crystal; space group; system; theory; remark; result; experiment
TaGeC2; R3m; -; PBEsol; -; bulk modulus 181 GPa; -
Ga3As2Sb; I-4m2; -; PET-OMAD-S (machine-learned potential); -; "shear modulus (Hill average) 33.76 GPa; Young's modulus (Hill average) 84.57 GPa; elastic constant C11 107.9 GPa; elastic constant C12 22.08 GPa; elastic constant C13 41.92 GPa; elastic constant C33 85.33 GPa"; -
B1 CaSe; -; -; PBEsol; -; "density 3.897 g/cm³; mean distance to the nearest neighbour 2.938 Å; lattice constant a 5.876 Å; mean distance from the Ca site to its 6 nearest neighbours 2.938 Å"; density 3.8 g/cm³ (cubic, 298 K), a = 5.91 Å (rocksalt)
cubic ZnIn2S4; -; -; PBEsol; without LO-TO splitting; highest zone-center phonon 350 cm-1; -
oldhamite (CaS); -; -; PBE; -; volume 24 Å³/atom; volume 23.03 Å³/atom (diffraction)
AlIn3N4; P-43m; -; AM05+SOC; -; electron effective mass 0.08 m_e; -
B19 MoIr; Pmma; -; PBEsol; -; elastic Debye temperature 465.4 K; -
diamond-cubic Ge; Fd-3m; -1.5% biaxial strain in the (001) plane; PBE; -; volume 24 Å³/atom; unstrained Ge (Fd-3m): volume 22.64 Å³/atom (298 K, diffraction)